According to r2SCAN meta-GGA, NaMn$_{2}$CuAs$_{2}$ (space group P4/nmm) has a spin polarisation of a current along its best direction of 0.0 %, a largest altermagnetic splitting of 0.00 eV, a mean altermagnetic splitting of 0.000 eV and a lead of the best altermagnetic order over the best other of -0.6 meV per magnetic atom.
At the r2SCAN meta-GGA level, LiZnIn$_{3}$P$_{4}$ (space group P$\bar{4}$m2) shows a net moment of 0.00 μB/atom.
At the r2SCAN meta-GGA level, CaLa3Ni4O12 (space group P-42m) shows a largest atomic moment of 0.81 μB, a magnetisation of 0.16 T, a size of the spin polarisation at Fermi level of 100 % and a lead of parallel spins over the best other order of 7 meV per magnetic atom.
According to r2SCAN meta-GGA, TmMn$_{6}$Ga$_{6}$ (space group Amm2) (remark: 4f levels left out) has a calculated band gap of 0.00 eV.
According to LDA against the same mixture, NaLi$_{2}$Ba$_{3}$F$_{9}$ (space group P6$_{3}$/mmc) (compare: mixture) has an energy in LDA above the mixture of its competing phases of 37 meV per atom.
At the r2SCAN meta-GGA level, Gd2CuO4 (space group P21/c) shows a net moment of 0.00 μB/atom.
At the r2SCAN meta-GGA level, ZrFe$_{6}$Ge$_{6}$ (space group P6/mmm) shows a largest atomic moment of 2.54 μB, a magnetisation of 0.00 T, a size of the spin polarisation at Fermi level of 0.0 % and a lead of parallel spins over the best other order of -33 meV per magnetic atom. When ZrFe6Ge6 (P6/mmm) is measured, the ordered moment is 1.96 μB (for Fe, 2 K, powder neutron diffraction).
According to r2SCAN meta-GGA, ZrSCl (space group I$\bar{4}$m2) has a net moment of 0.00 μB/atom.
According to r2SCAN+rVV10, SnAsPS (space group Pmn2$_{1}$) has a density of 4.62 g/cm³.
According to r2SCAN+U, BaSr$_{3}$Co$_{4}$O$_{12}$ (space group P$\bar{1}$) has a mass that the first step gives off as O2 of 1.9 %.
At the HSEsol level, RbCuZn$_{3}$S$_{4}$ (space group R3m) shows a volume of 20.2 Å³/atom.
According to DFT (PBE), MnF$_{2}$ (space group Pa$\bar{3}$) has a volume of 12.3 Å³/atom. Measurements on MnF2 (P42/mnm) find a volume of 13.11 Å³/atom (diffraction).
According to r2SCAN meta-GGA, CoScS (space group Pnma) has a volume of 13.0 Å³/atom.
According to DFT (PBE), PrAuGe (space group P6$_{3}$mc) has an energy of formation of -0.83 eV/atom.
According to r2SCAN meta-GGA, Na$_{2}$Zn$_{4}$O$_{5}$ (space group C2/m) has a bulk modulus of 97 GPa.
At the r2SCAN+U level, Li$_{2}$FeSbO$_{6}$ (space group R3) (remark: the magnetic order is undecided) shows a net moment of 0.30 μB/atom.
According to DFT (PBE), CrSBr (space group Pmmn) has a volume of 25.8 Å³/atom.
According to DFT (PBE), Tl3GaF6 (space group R-3) has a density of 6.89 g/cm³, an energy above competing phases of 1 meV/atom and a cohesive energy of 3.72 eV/atom.
At the r2SCAN meta-GGA level, GdBiF6 (space group P21/m) shows a shear modulus of 42 GPa and a Young's modulus of 112 GPa.
According to r2SCAN+U, LiCoGeO$_{4}$ (space group Imma) has a volume of 9.3 Å³/atom.
According to DFT (PBE), ZnO (space group Pnma) has an energy of formation of -1.36 eV/atom. Measurements on ZnO (P63mc) find a formation enthalpy of -1.8161 eV/atom (single crystal, 298.15 K, calorimetry).
According to r2SCAN meta-GGA, K$_{2}$BC$_{3}$N$_{3}$ (space group Fdd2) has a density of 1.74 g/cm³, an energy above competing phases of 344 meV/atom and a cohesive energy of 5.31 eV/atom. Experiment gives K2BC3N3 (orthorhombic) a density of 1.749 g/cm³ (150 K, calculated from X-ray cell).
According to r2SCAN meta-GGA, AcCu$_{3}$Tc$_{4}$O$_{12}$ (space group Im$\bar{3}$) has a volume of 10.9 Å³/atom.
According to HSE06 hybrid DFT, Pb$_{2}$InTaO$_{6}$ (space group Fm$\bar{3}$m) has a volume of 13.8 Å³/atom.
According to DFT (PBE), BiWSe$_{3}$ (space group P2$_{1}$) has a density of 7.50 g/cm³, an energy above competing phases of 106 meV/atom, a cohesive energy of 4.12 eV/atom and a states at Fermi level of 0.14 per eV per atom.
At the r2SCAN meta-GGA level, KAgO2 (space group C2/m) shows a bulk modulus of 50 GPa.
At the r2SCAN meta-GGA level, La$_{3}$Re$_{2}$N$_{7}$ (space group I4/mmm) shows an energy of formation of -0.74 eV/atom.
At the r2SCAN+rVV10 level, ThTe2I2 (space group C2/m) shows a volume of 40.1 Å³/atom. When ThTe2I2 (C2/m) is measured, the volume is 39.44 Å³/atom (diffraction).
At the DFT (PBE) level, Rb$_{2}$Au$_{3}$Tl (space group Pmma) shows an energy of formation of -0.28 eV/atom.
At the HSE06 hybrid DFT level, KInSiS4 (space group I-4) shows a calculated least direct gap of 4.24 eV.
According to r2SCAN meta-GGA, PbGeO$_{3}$ (space group Pm$\bar{3}$m) has a volume of 11.3 Å³/atom. Experiment gives PbGeO3 (R-3) a volume of 17.08 Å³/atom (293 K, diffraction).
At the r2SCAN meta-GGA level, NaIrGe (space group I-42m) shows a density of 8.53 g/cm³, an energy above competing phases of -112 meV/atom, a cohesive energy of 4.36 eV/atom and a states at Fermi level of 0.34 per eV per atom.